Calculated properties

Task: estimate the PBE+D3 result for 3C-SiC.
Answer: aggregate compressional wave velocity V<sub>P</sub> 12.20 km s⁻¹, aggregate shear-wave velocity V<sub>S</sub> 7.791 km s⁻¹ and θ<sub>D</sub> from elastic constants 1169 K
When SiC (F-43m) is measured, the longitudinal speed of sound is 11.2 km/s (cubic) and the Debye temperature is 1200 K (3C). When SiC (phase not stated) is measured, the transverse speed of sound is 7.3 km/s.

Task: estimate the PET-OMat-S (machine-learned potential) result for Fe (space group Fm-3m, No. 225).
Answer: aggregate compressional wave velocity V<sub>P</sub> 5.170 km s⁻¹, aggregate shear-wave velocity V<sub>S</sub> 3.331 km s⁻¹ and θ<sub>D</sub> from elastic constants 499.9 K
Experiment gives Fe (Im-3m) a longitudinal speed of sound of 5.9 km/s (isotropic material), a transverse speed of sound of 3224 m/s, or 3.224 km/s (293 K) and a Debye temperature of 477 K (calorimetric, limit T to 0 K).

Q: What does MACE-MPA-0 (machine-learned potential) give for SrMgTi2O6 (space group Fm-3m)?
A: The aggregate compressional wave velocity V<sub>P</sub> is 8.505 km s⁻¹, the aggregate shear-wave velocity V<sub>S</sub> is 4.741 km s⁻¹ and the θ<sub>D</sub> from elastic constants is 689.8 K.

Q: What does PET-OMat-S (machine-learned potential) give for GeSb (space group Fm-3m, No. 225)?
A: The aggregate compressional wave velocity V<sub>P</sub> is 3.753 km s⁻¹, the aggregate shear-wave velocity V<sub>S</sub> is 1.726 km s⁻¹ and the θ<sub>D</sub> from elastic constants is 198.7 K.

Q: What does LDA give for CuAl<sub>3</sub> (space group Pm-3m, No. 221)?
A: The aggregate compressional wave velocity V<sub>P</sub> is 6.133 km s⁻¹, the aggregate shear-wave velocity V<sub>S</sub> is 3.055 km s⁻¹ and the θ<sub>D</sub> from elastic constants is 421.0 K.

Task: estimate the MACE-MPA-0 (machine-learned potential) result for fluorite-type CoSi<sub>2</sub> (space group Fm-3m, No. 225).
Answer: aggregate compressional wave velocity V<sub>P</sub> 7.693 km s⁻¹, aggregate shear-wave velocity V<sub>S</sub> 3.852 km s⁻¹ and θ<sub>D</sub> from elastic constants 547.6 K
In experiments on CoSi2 (Fm-3m), the Debye temperature is 510 K.

Q: What does PET-MAD-S 1.6 (machine-learned potential) give for Mg (space group Fm-3m, No. 225)?
A: The aggregate compressional wave velocity V<sub>P</sub> is 5.794 km s⁻¹, the aggregate shear-wave velocity V<sub>S</sub> is 2.996 km s⁻¹ and the θ<sub>D</sub> from elastic constants is 351.6 K.
When Mg (P63/mmc) is measured, the longitudinal speed of sound is 5.77 km/s (polycrystal, 295 K). When Mg (hcp, P63/mmc) is measured, the transverse speed of sound is 3.153 km/s (polycrystal) and the Debye temperature is 330 K (298 K, calorimetric).

Task: estimate the GGA-PBE result for SnOS (space group P213) (remark: doubtful).
Answer: aggregate compressional wave velocity V<sub>P</sub> 4.357 km s⁻¹, aggregate shear-wave velocity V<sub>S</sub> 1.454 km s⁻¹ and θ<sub>D</sub> from elastic constants 192.4 K

Task: estimate the GFN1-xTB (tight binding) result for Rh.
Answer: aggregate compressional wave velocity V<sub>P</sub> 5.090 km s⁻¹, aggregate shear-wave velocity V<sub>S</sub> 2.703 km s⁻¹ and θ<sub>D</sub> from elastic constants 371.2 K
Measurements on it find a longitudinal speed of sound of 6190 m/s, a transverse speed of sound of 3470 m/s and a Debye temperature of 478 K (from elastic constants).

Task: estimate the r²SCAN result for antifluorite Mg<sub>2</sub>Sn (space group Fm-3m, No. 225).
Answer: aggregate compressional wave velocity V<sub>P</sub> 5.107 km s⁻¹, aggregate shear-wave velocity V<sub>S</sub> 3.138 km s⁻¹ and θ<sub>D</sub> from elastic constants 348.8 K
Experiment gives it a Debye temperature of 340 K (from elastic constants, from measured elastic constants).

Q: What does GGA-PBEsol give for Pt?
A: The aggregate compressional wave velocity V<sub>P</sub> is 4.200 km s⁻¹, the aggregate shear-wave velocity V<sub>S</sub> is 1.774 km s⁻¹ and the θ<sub>D</sub> from elastic constants is 242.1 K.
Experimentally, Pt (Fm-3m) has a longitudinal speed of sound of 3.96 km/s (298 K), a transverse speed of sound of 1.713 km/s (298 K, quasi-isotropic) and a Debye temperature of 225 K (fcc, 298 K).

Task: estimate the PET-OMat-S (machine-learned potential) result for PtAg<sub>3</sub> (space group Pm-3m, No. 221).
Answer: aggregate compressional wave velocity V<sub>P</sub> 3.659 km s⁻¹, aggregate shear-wave velocity V<sub>S</sub> 1.684 km s⁻¹ and θ<sub>D</sub> from elastic constants 219.6 K

Q: What does PET-MAD-S 1.6 (machine-learned potential) give for cubic perovskite CsHgF3 (space group Pm-3m)?
A: The aggregate compressional wave velocity V<sub>P</sub> is 3.480 km s⁻¹, the aggregate shear-wave velocity V<sub>S</sub> is 1.627 km s⁻¹ and the θ<sub>D</sub> from elastic constants is 203.3 K.

Q: What does PET-OMat-S (machine-learned potential) give for HfZrPdAl (space group F-43m, No. 216)?
A: The aggregate compressional wave velocity V<sub>P</sub> is 3.558 km s⁻¹, the aggregate shear-wave velocity V<sub>S</sub> is 0.596 km s⁻¹ and the θ<sub>D</sub> from elastic constants is 76.50 K.

Task: estimate the GGA-PBEsol result for In<sub>3</sub>SbAs<sub>2</sub> (space group P3m1, No. 156) (remark: doubtful: the k-mesh, or the interpolation on it, may be too coarse).
Answer: aggregate compressional wave velocity V<sub>P</sub> 3.724 km s⁻¹, aggregate shear-wave velocity V<sub>S</sub> 1.926 km s⁻¹ and θ<sub>D</sub> from elastic constants 205.8 K

Q: What does MACE-MPA-0 (machine-learned potential) give for GdS (space group Fm-3m, No. 225) (remark: not the ground state)?
A: The aggregate compressional wave velocity V<sub>P</sub> is 4.444 km s⁻¹, the aggregate shear-wave velocity V<sub>S</sub> is 2.553 km s⁻¹ and the θ<sub>D</sub> from elastic constants is 300.5 K.
Measurements on it find a Debye temperature of 325 K (NaCl structure, from elastic constants, from measured elastic constants).

Task: estimate the PET-OMat-S (machine-learned potential) result for ordered In<sub>0.75</sub>Ga<sub>0.25</sub>P (space group P-43m, No. 215) (in the unit cell of In<sub>3</sub>GaAs<sub>4</sub>).
Answer: aggregate compressional wave velocity V<sub>P</sub> 4.291 km s⁻¹, aggregate shear-wave velocity V<sub>S</sub> 2.772 km s⁻¹ and θ<sub>D</sub> from elastic constants 297.8 K

Q: What does GGA-PBE give for GaP (in the unit cell of InP)?
A: The aggregate compressional wave velocity V<sub>P</sub> is 4.418 km s⁻¹, the aggregate shear-wave velocity V<sub>S</sub> is 3.202 km s⁻¹ and the θ<sub>D</sub> from elastic constants is 345.2 K.
As measured, unstrained GaP (zincblende, F-43m) has a Debye temperature of 456 K.

Q: What does MACE-MPA-0 (machine-learned potential) give for LiAgSe (space group F-43m, No. 216) (in the unit cell of LiAgS)?
A: The aggregate compressional wave velocity V<sub>P</sub> is 4.028 km s⁻¹, the aggregate shear-wave velocity V<sub>S</sub> is 1.489 km s⁻¹ and the θ<sub>D</sub> from elastic constants is 190.8 K.

Task: estimate the SevenNet-l3i5 (machine-learned potential) result for rock-salt NbC (space group Fm-3m, No. 225) (in the unit cell of NbN).
Answer: aggregate compressional wave velocity V<sub>P</sub> 8.654 km s⁻¹, aggregate shear-wave velocity V<sub>S</sub> 4.814 km s⁻¹ and θ<sub>D</sub> from elastic constants 716.8 K
Experiment gives unstrained NbC (Fm-3m) a Debye temperature of 790 K (calorimetric, T³ term of the low-temperature heat capacity).

Q: What does PET-OMat-S (machine-learned potential) give for B2 ScRh (space group Pm-3m)?
A: The aggregate compressional wave velocity V<sub>P</sub> is 5.546 km s⁻¹, the aggregate shear-wave velocity V<sub>S</sub> is 3.022 km s⁻¹ and the θ<sub>D</sub> from elastic constants is 391.1 K.
Experimentally, it has a Debye temperature of 409 K (CsCl type, calorimetric, extrapolated to 0 K).

Q: What does PET-MAD-S 1.6 (machine-learned potential) give for cubic Laves phase SrPd2 (space group Fd-3m)?
A: The aggregate compressional wave velocity V<sub>P</sub> is 3.970 km s⁻¹, the aggregate shear-wave velocity V<sub>S</sub> is 1.885 km s⁻¹ and the θ<sub>D</sub> from elastic constants is 231.8 K.

Task: estimate the r²SCAN result for antifluorite Mg<sub>2</sub>Pb.
Answer: aggregate compressional wave velocity V<sub>P</sub> 3.906 km s⁻¹, aggregate shear-wave velocity V<sub>S</sub> 2.375 km s⁻¹ and θ<sub>D</sub> from elastic constants 260.8 K
As measured, Mg2Pb (Fm-3m) has a Debye temperature of 274 K.

Q: What does PET-OMAD-S (machine-learned potential) give for CdTe?
A: The aggregate compressional wave velocity V<sub>P</sub> is 3.188 km s⁻¹, the aggregate shear-wave velocity V<sub>S</sub> is 1.532 km s⁻¹ and the θ<sub>D</sub> from elastic constants is 157.9 K.
Experimentally, CdTe (F-43m) has a longitudinal speed of sound of 3.4 km/s (zincblende, 300 K), a transverse speed of sound of 1.7 km/s (zincblende, 300 K) and a Debye temperature of 160.8 K (from elastic constants, limit T to 0 K).